Task: estimate the PBEsol result for Mn$_2$SSe (C2/m, monoclinic) (under +3.6% of biaxial strain in the (11-20) plane ({110} on the underlying cubic axes)) (remark: not the ground state).
Answer: near-Fermi-level density of states (DOS, window half-width ≈ 0.4 eV) 0.588 states/eV per atom, degree of spin polarisation around E$_F$ -15.00 % and largest single-site spin moment (m$_{max}$) 3.878 μB

Task: estimate the r²SCAN result for a neutral arsenic monovacancy (VAs) (site 1 of 4) in Ga$_5$PAs$_4$ (Cm, monoclinic) (30-atom cell) (remark: doubtful).
Answer: calculated largest energy gap near the Fermi level 0.497 eV
When undoped Ga5PAs4 (alloy, F-43m) is measured, the band gap is 1.62 eV (300 K).

Task: estimate the SCAN result for Cs$_2$HI (P4/mbm, tetragonal).
Answer: orientationally averaged effective hole mass (harmonic average) 3.663 m₀

Task: estimate the PBE result for TaNbO$_5$ (Pmm2, orthorhombic).
Answer: calculated largest energy gap near the Fermi level 1.510 eV and calculated E$_{LUMO}$ − E$_{HOMO}$ 1.510 eV

Task: estimate the PBE result for a lanthanum-on-yttrium substitution (LaY) in cubic Laves phase YRh$_2$ (25% La).
Answer: near-Fermi-level density of states (DOS, window half-width ≈ 0.4 eV) 0.734 states/eV per atom

Q: What does r²SCAN give for a neutral titanium monovacancy (VTi) (site 1 of 2) in ZrTi$_4$N$_5$ (C2/m, monoclinic) (30-atom cell)?
A: The near-Fermi-level density of states (DOS, window half-width ≈ 0.4 eV) is 0.297 states/eV per atom.

Task: estimate the PBE result for Pd$_3$Pt$_3$SiGe$_2$ (Pm, monoclinic).
Answer: near-Fermi-level density of states (DOS, window half-width ≈ 0.4 eV) 0.210 states/eV per atom

Q: What does PBEsol give for antifluorite K$_2$Se (Fm$\bar{3}$m, cubic)?
A: The VRH shear modulus G is 8.83 GPa, the VRH Young's modulus is 22.68 GPa, the elastic tensor component C$_{11}$ is 31.02 GPa, the elastic tensor component C$_{12}$ is 10.83 GPa and the elastic tensor component C$_{44}$ is 8.10 GPa.